{"formula": "HgFe2S2", "sg": "I4/mmm", "xc": "PBEsol", "volume [Å³/atom]": 19.0}
{"formula": "YCuSeS", "sg": "P3m1", "xc": "r²SCAN", "volume [Å³/atom]": 21.8}
{"formula": "BaAgBi", "sg": "P6_3/mmc", "xc": "r2SCAN+rVV10", "volume [Å³/atom]": 32.7, "experiment": "volume = 32.17 Å³/atom (293 K, diffraction)"}
{"formula": "BaAl2TeI6", "sg": "P1", "xc": "r2SCAN+rVV10", "volume [Å³/atom]": 46.7}
{"formula": "MgCd2", "sg": "Pnma", "case": "nonmagnetic calculation", "xc": "r²SCAN", "volume [Å³/atom]": 21.2}
{"formula": "Li2PtSi", "sg": "F-43m", "xc": "r²SCAN", "volume [Å³/atom]": 12.6}
{"formula": "Y2O3", "sg": "R-3c", "xc": "r²SCAN", "volume [Å³/atom]": 14.6, "experiment": "Y2O3 (Ia-3): volume = 14.89 Å³/atom (diffraction)"}
{"formula": "KLuMo2O8", "sg": "P-3m1", "xc": "r²SCAN", "volume [Å³/atom]": 18.3, "experiment": "KLuMo2O8 (Pbcn): volume = 14.95 Å³/atom (100 K, diffraction)"}